Computed values

tetragonal BiOBr [P4/nmm], +1.5% uniaxial strain along [100] by r2SCAN+D4 -> mean electron effective mass 0.36 electron masses
Ru-Cu compound RuCu$_{2}$ [Fm-3m] by PBE -> net magnetic moment 0.60 μB per atom
TaVRe [Imma], -1% uniaxial strain along [001] by PET-MAD-S 1.6 (machine-learned potential) -> volume 15.6 Å³ per atom
rubidium aluminum oxide (RbAlO$_{2}$) [Fd-3m] by PBEsol -> volume 16.3 Å³ per atom [experiment: volume 15.47 Å³/atom (diffraction)]